Task: estimate the GGA-PBE result for hcp Mg.
Answer: compression modulus 36 GPa
Experiment gives Mg (P63/mmc) a bulk modulus of 35.4 GPa (hcp, polycrystal).

Task: estimate the r²SCAN+D3 result for Cs2Cd3Te4 (Ibam).
Answer: lattice parameter a 6.729 angstrom, b lattice parameter 13.132 angstrom and cell length c 15.548 angstrom
In the lab, it shows a = 6.667, b = 13.01, c = 15.39 Å (diffraction, on the paper's own axes).

Q: What does r²SCAN0 give for cubic CdSe (F-43m, no. 216)?
A: The G (polycrystalline average) is 16.5 GPa, the orientation-averaged Young's modulus is 45.1 GPa, the Poisson's ratio of a randomly oriented polycrystal is 0.362, the C11 is 67.0 GPa, the C12 is 48.2 GPa and the C13 is 48.2 GPa.
When CdSe (F-43m) is measured, the Young's modulus is 53 GPa (film, on GaSb (211)B substrate, nanoindentation). When CdSe (P63mc) is measured, the shear modulus is 15 GPa (polycrystal, 298 K) and the Poisson's ratio is 0.37.

Q: What does GGA-PBEsol give for ilmenite-type NiTiO3 (remark: in its own antiferromagnetic order)?
A: The total magnetic moment per atom is 0.00 μB/atom.
When it is measured, the saturation moment per atom is 0.446 μB (in a saturating field, 1.5 K, pulsed-field magnetisation).

Q: What does GGA-PBE give for CuSCN (Pbca, no. 61)?
A: The average volume per atom is 16.8 Å³/atom.
In the lab, it shows a volume of 16.53 Å³/atom (diffraction).

Task: estimate the HSEsol result for C15 HfZn2 (Fd-3m).
Answer: Debye temperature θ_D 358 K
Experimentally, HfZn2 (Fd-3m) has a Debye temperature of 289 K (cubic Laves, MgCu2 type, calorimetric, low-temperature heat capacity).

Q: What does HSE06, corrected for spin-orbit coupling give for alamosite (PbSiO3)?
A: The theoretical minimum direct band gap is 4.15 eV.

Task: estimate the r²SCANh result for Th3N4 (R-3m, no. 166).
Answer: lattice parameter a 3.867 angstrom and cell length c 27.466 angstrom
When Th3N4 (R-3m) is measured, a = 3.871, c = 27.385 Å (hR7).

Q: What does B3LYP give for CaZn2P2 (P-3m1, no. 164)?
A: The theoretical minimum direct band gap is 2.03 eV.

Task: estimate the vdW-DF3-opt2 result for C15 TaCo2 (Fd-3m).
Answer: average volume per atom 12.4 Å³/atom
When TaCo2 (Fd-3m) is measured, the volume is 12.59 Å³/atom (diffraction).

Q: What does optB86b-vdW give for K2Si2O5 (Cc, no. 9)?
A: The average volume per atom is 15.2 Å³/atom.
Experiment gives K2Si2O5 (Cc) a volume of 15.15 Å³/atom (150 K, diffraction).

Q: What does r²SCAN give for Bi2MoO6 (P21/c)?
A: The lattice parameter a is 17.296 angstrom, the b lattice parameter is 22.561 angstrom, the cell length c is 5.600 angstrom and the β is 90.56 degrees.

Q: What does r²SCAN give for Na2Ti3O7 (P21/m, no. 11)?
A: The average volume per atom is 12.0 Å³/atom.
When Na2Ti3O7 (P21/m) is measured, the volume is 12.16 Å³/atom (diffraction).

Task: estimate the vdW-DF2 result for perovskite NdGaO3.
Answer: lattice parameter a 5.747 angstrom, b lattice parameter 7.944 angstrom and cell length c 5.569 angstrom
In experiments on it, a = 3.851 Å (perovskite, pseudocubic one-formula cell, on the paper's own axes).

Task: estimate the r²SCAN result for inverse Heusler Fe2CoGa.
Answer: total magnetic moment per atom 1.61 μB/atom
When Fe2CoGa (L2_1, Fm-3m) is measured, the saturation moment per atom is 1.27 μB.

Task: estimate the PET-OMat (a learned potential that was trained on PBE), at its own relaxed structure and not DFT's result for rutile SnO2.
Answer: ΔE_f -1.64 eV/atom
Experimentally, SnO2 (P42/mnm) has a formation enthalpy of -577.6 kJ/mol (tetragonal, 298.15 K).

Task: estimate the r²SCAN+U result for Ba2Cu3O4Cl2 (I4/mmm).
Answer: ΔE_f -1.81 eV/atom

Task: estimate the BLYP result for BaMnF4 (Cmc21, no. 36).
Answer: G (polycrystalline average) 19.8 GPa, orientation-averaged Young's modulus 52.6 GPa, Poisson's ratio of a randomly oriented polycrystal 0.329, C11 112 GPa, C12 33.7 GPa and C13 52.6 GPa

Task: estimate the r²SCAN+rVV10 result for Tl2SeO4 (Pnma, no. 62).
Answer: ΔE_f -0.93 eV/atom
Measurements on Tl2SeO4 (Pnma) find a formation enthalpy of -151 kcal/mol (298 K).

Q: What does PBE+D3 give for NaBrO3 (P213, no. 198)?
A: The ΔE_f is -0.63 eV/atom.
When it is measured, the formation enthalpy is -334.1 kJ/mol (298.15 K, National Bureau of Standards evaluation of thermochemical measurements).

Task: estimate the BEEF-vdW result for IrSn2 (Fm-3m, no. 225).
Answer: ΔE_f -0.23 eV/atom

Q: What does HLE17 give for Ni3TeO6 (R3, no. 146) (geometry optimized at the r²SCAN+U level)?
A: The theoretical minimum direct band gap is 1.97 eV.
As measured, it has an optical gap of 2.6 eV (roughly, the onset of strong interband transitions, at 4.2 and 300 K, from optical transmittance, on a single crystal).

Q: What does BEEF-vdW give for andradite (Ca3Fe2Si3O12)?
A: The spin contribution to the Fe magnetic moment is 3.89 μ_B.

Task: estimate the r²SCAN result for B20 CoSi (P213).
Answer: total magnetic moment per atom 0.00 μB/atom

Q: What does LDA give for ferroelectric LiTaO3 (R3c)?
A: The average volume per atom is 10.2 Å³/atom.
Measurements on it find a volume of 10.57 Å³/atom (293 K, diffraction).

Task: estimate the optB88-vdW result for antifluorite Na2S (Fm-3m, no. 225).
Answer: theoretical bandgap energy 2.51 eV

Q: What does HSE06+D3 give for farringtonite (Mg3(PO4)2)?
A: The lattice parameter a is 5.060 angstrom, the b lattice parameter is 8.133 angstrom, the cell length c is 8.775 angstrom and the β is 121.27 degrees.
As measured, Mg3(PO4)2 (P21/c) has a = 10.215, b = 4.739, c = 5.907 Å (chopinite (Mg-sarcopside), Mg3(PO4)2-II, 298 K, P21/a setting, powder XRD, on the paper's own axes).

Task: estimate the RPA result for PbB4O7 (Pmn21) (on the r2SCAN structure).
Answer: energy required to separate the solid into free neutral atoms 6.01 eV/atom

Task: estimate the r²SCAN0 result for HoCoO3 (Pnma) (on the r2SCAN+U structure) (remark: 4f levels left out).
Answer: theoretical bandgap energy 4.52 eV

Task: estimate the r²SCAN+D4 result for KEuGeS4 (P21, no. 4).
Answer: ΔE_f -1.31 eV/atom

Task: estimate the PBE0 result for AuCl3 (P21/c, no. 14).
Answer: theoretical bandgap energy 3.52 eV

Task: estimate the PET-OMat, Reuss's bound at 300 K, on a structure that the potential relaxed and DFT didn't result for YAl2 (Fd-3m, no. 227).
Answer: compression modulus 72 GPa
Measurements on it find a bulk modulus of 80 GPa.